DFT results

crystal & symmetry & system & method & remark & result & experiment \\
\hline
half-Heusler LuNiBi & F-43m & -1% biaxial strain in the (001) plane & GGA-PBEsol & - & mean atomic volume 20.6 A^3/atom & - \\
B1 OZn & - & - & GGA-PBEsol & - & Hill-averaged shear modulus G$_{H}$ 69.63 GPa; Young's modulus E in the Hill approximation 185.9 GPa; Voigt-Reuss-Hill Poisson ratio ν$_{VRH}$ 0.335; polycrystalline longitudinal elastic wave velocity v$_{l}$ 6.366 km s⁻¹; S-wave velocity of the polycrystalline material 3.171 km s⁻¹; θ$_{D}$ from the mean sound velocity 495.8 K & OZn (P63mc): shear modulus = 45.5 GPa (single crystal, 298 K), Young's modulus = 127 GPa (ceramic, 298 K, extrapolated to zero porosity), Poisson's ratio = 0.34, longitudinal speed of sound = 6.4 km/s (300 K), transverse speed of sound = 2.84 km/s (Voigt-Reuss-Hill average of measured elastic constants); OZn (wurtzite, P63mc): Debye temperature = 416 K (calorimetric, low-temperature limit) \\
hafnium platinum selenide (HfPtSe$_{4}$) & P2/m, No. 10 & - & PBE+D3(BJ) & - & Hill-averaged shear modulus G$_{H}$ 22.21 GPa; Young's modulus E in the Hill approximation 55.93 GPa & - \\
Sn5Ge4C & R3m & - & r2SCAN+SOC & doubtful & average DOS within approximately ±0.2 eV of the Fermi level 0.102 states/eV per atom & - \\
O$_{6}$Pb$_{2}$SbTa & Amm2, No. 38 & - & GGA-PBE & - & calculated density 7.191 g/cm³; nearest-neighbor distance averaged over all atoms 2.012 Å; cell parameter a 8.027 Å; lattice constant b 6.214 Å; c 7.529 Å; mean distance between the antimony site and the 6 closest atoms 2.430 Å & - \\
lead titanium telluride (Pb$_{2}$Ti$_{2}$Te$_{5}$) & P-3m1, No. 164 & - & rVV10 & - & average DOS within approximately ±0.2 eV of the Fermi level 0.662 states/eV per atom & - \\
AlB5N4P2 & P3m1 & at 0.5 GPa & rev-vdW-DF2 & doubtful: the cell's symmetry or starting geometry may have kept it from a lower structure & cell parameter a 2.837 Å; c 18.80 Å; calculated density 2.521 g/cm³; nearest-neighbor distance averaged over all atoms 1.685 Å; shortest bond length from P to its first coordination sphere 1.743 Å; distance from phosphorus to the furthest atom in its first coordination sphere 1.759 Å & - \\
palladium nickel silicide (PdNiSi$_{2}$) & Pmc2$_{1}$, No. 26 & biaxially strained by +1% in the (100) plane & GGA-PBEsol & - & distance from nickel to the furthest atom in its first coordination sphere 2.433 Å; (100) out-of-plane strain -1.371 % & - \\
GaFe3O6 & R3 & - & revPBE & doubtful & orientationally averaged effective hole mass (harmonic average) 1.689 m_e & - \\
zirconium titanium nitride (ZrTi$_{7}$N$_{4}$) & Amm2, No. 38 & uniaxial strain ∥ [001]: -3% & GGA-PBEsol & - & average DOS within approximately ±0.4 eV of the Fermi level 0.533 states/eV per atom & - \\
AsAuO$_{2}$ & R-3m, No. 166 & - & PET-OMAD-S (machine-learned potential) & - & mean atomic volume 14.3 A^3/atom & - \\
nickel germanide (NiGe) & Pm-3m, No. 221 & - & GGA-PBE & - & calculated density 8.265 g/cm³; nearest-neighbor distance averaged over all atoms 2.578 Å; cell parameter a 2.977 Å; mean distance between the nickel site and the 8 closest atoms 2.578 Å & - \\
gallium aluminum phosphide (GaAl$_{2}$P$_{3}$) & Imm2, No. 44 & lattice fixed to that of GaAl$_{2}$As$_{3}$ & GGA-PBEsol & - & calculated electronic band gap 1.67 eV & - \\
indium aluminum antimonide (InAl$_{2}$Sb$_{3}$) & P3m1, No. 156 & - & GGA-PBE & - & S-wave velocity of the polycrystalline material 2.376 km s⁻¹; θ$_{D}$ from the mean sound velocity 246.8 K & - \\
rhombohedral BiFeO3 & R3c & at 5 GPa & PBEsol+U & - & calculated electronic band gap 2.07 eV & - \\
Nb2WMoO8 & Pmmm & - & r²SCAN & doubtful: it includes the strain energy of another functional's geometry & formation enthalpy -2.30 eV/atom & - \\
Mo3Nb2VS12 & - & sheet, +1.5% biaxial strain in its plane & MACE-MPA-0 (machine-learned potential) & - & elastic strain energy 6.716 meV/atom; mean in-plane stress (σ$_{xx}$ + σ$_{yy}$)/2 (negative in compression) 2.256 N/m & - \\
CoNi$_{4}$Cu$_{5}$ intermetallic & P-6m2, No. 187 & - & rev-vdW-DF2 & doubtful & average DOS within approximately ±0.2 eV of the Fermi level 1.163 states/eV per atom & - \\
AlBN2 & P-4m2 & - & LDA (VWN) & - & effective mass of electrons 0.43 m_e & - \\
lead bismuth tantalum oxide (Pb$_{2}$BiTaO$_{6}$) & P4/mmm, No. 123 & - & LDA & - & average DOS within approximately ±0.2 eV of the Fermi level 0.216 states/eV per atom & - \\
strontium bismuth niobium oxide (Sr$_{2}$BiNbO$_{6}$) & P4/mmm, No. 123 & - & GGA-PBE & - & cell parameter a 4.274 Å; c 8.501 Å; calculated density 6.128 g/cm³; nearest-neighbor distance averaged over all atoms 2.242 Å & - \\
Fe3Co2Ni2 & Cm & - & MACE-MPA-0 (machine-learned potential) & - & bulk modulus B 188 GPa & - \\
zinc-blende InP & - & uniaxial strain ∥ [001]: +1.6% & PBE+D3(BJ) & - & elastic strain energy 1.133 meV/atom; σ (uniaxial, tension positive) 0.907 GPa & - \\
W4S5Se3 & P3m1 & -1% biaxial strain in the (0001) plane & GFN1-xTB (tight binding) & - & calculated electronic band gap 1.18 eV & - \\
Li3Fe3NbO8 & R-3m & -0.75% uniaxial strain along [0001] & GGA-PBE & - & maximum site-projected spin moment 3.866 μ_B; elastic strain energy 0.325 meV/atom; σ (uniaxial, tension positive) -0.956 GPa & - \\
InRuF4 & P-43m & - & MACE-MPA-0 (machine-learned potential) & - & single-crystal elastic constant C11 66.55 GPa; single-crystal elastic constant C12 61.12 GPa; single-crystal elastic constant C44 -1.77 GPa & - \\
PdLi$_{3}$ intermetallic & Pm-3m, No. 221 & - & GGA-PBE & - & average DOS within approximately ±0.2 eV of the Fermi level 0.326 states/eV per atom & - \\
BaTlSiH & P3m1 & - & GGA-PBEsol & - & lowest optical-branch frequency at the BZ center (negative for an imaginary mode) 82.58 cm-1 & - \\
MoN & P63/mmc & +0.8% biaxial strain in the (0001) plane & GGA-PBEsol & - & cell parameter a 2.855 Å; c 11.25 Å; calculated density 9.201 g/cm³; nearest-neighbor distance averaged over all atoms 2.152 Å; shortest bond length from N to its first coordination sphere 2.138 Å; distance from nitrogen to the furthest atom in its first coordination sphere 2.195 Å & unstrained MoN (hexagonal): density = 9.2 g/cm³ (298 K) \\
Al$_{6}$As$_{2}$C$_{3}$ & R-3m, No. 166 & - & GGA-PBE & - & calculated electronic band gap 0.00 eV & - \\
hexagonal-diamond Ge & - & - & GGA-PBE & without LO-TO splitting & highest Γ-point phonon frequency 277 cm-1 & highest zone-centre phonon = 299 cm⁻¹ (4-layer polytype, powder, Raman) \\
MgCdPI & P3m1 & +1% biaxial strain in the (0001) plane & PET-OMAD-S+D3(BJ) (machine-learned potential) & - & elastic strain energy 1.949 meV/atom; mean in-plane stress σ$_{∥}$ (positive = tensile) 0.985 GPa & - \\